{"formula": "Ca8Cu2Zn", "sg": "Cm, monoclinic", "xc": "r2SCAN meta-GGA", "mean atomic volume [Å3/atom]": 32}
{"formula": "HfH2Se", "sg": "R3m, rhombohedral", "xc": "r2SCAN meta-GGA", "mean atomic volume [Å3/atom]": 12}
{"formula": "C18H22MgO14", "sg": "P-1, triclinic", "xc": "r2SCAN+rVV10", "mean atomic volume [Å3/atom]": 9}
{"formula": "hexagonal copper(I) phosphide", "xc": "r2SCAN meta-GGA", "mean atomic volume [Å3/atom]": 12, "lab value": "volume = 12.48 Å³/atom (diffraction)"}